Simulation summary

10H-ZnS, +3% uniaxial deformation along [11-20]
functional: PBEsol
average volume per atom: 19.4 Å³/atom
measured: unstrained ZnS (10-layer polytype, P63mc): volume = 19.76 Å³/atom (diffraction)

PdMoS4 (Imma)
functional: PET-OMat-S (machine-learned potential)
average volume per atom: 20.1 Å³/atom

VPtTe4 (P2/m), (001) in-plane biaxial strain of +1%
functional: PBE+D3(BJ)
average volume per atom: 24.8 Å³/atom

InGa5Se4S2 (Cm), +3.6% biaxial strain in the (100) plane
functional: MACE-MPA-0+D3(BJ) (machine-learned potential)
average volume per atom: 25.1 Å³/atom

Sr2HfTiO6 (Pmm2), (001) in-plane biaxial strain of -1.2%
functional: SevenNet-0 (machine-learned potential)
average volume per atom: 13.3 Å³/atom

low quartz (SiO2)
functional: PW91
average volume per atom: 12.7 Å³/atom
measured: volume = 12.54 Å³/atom (diffraction)

K2NaCl3 (I4/mmm)
functional: PBE+D3(BJ)
average volume per atom: 27.9 Å³/atom

InB3N2As2 (R3m)
functional: GFN1-xTB (tight binding)
average volume per atom: 12.1 Å³/atom

InGa3P2As2 (Pmm2), (001) in-plane biaxial strain of +0.5%
functional: PBEsol
average volume per atom: 22.7 Å³/atom

PbSi4C5 (P3m1)
functional: PBEsol
average volume per atom: 11.7 Å³/atom

Hf2ZrTi2N5 (R-3m)
functional: PBE
average volume per atom: 11.0 Å³/atom

GaAl2P3 (Cmc2_1), Cmc21-type order, 33% pairs of dissimilar atoms
functional: GFN1-xTB (tight binding)
average volume per atom: 21.8 Å³/atom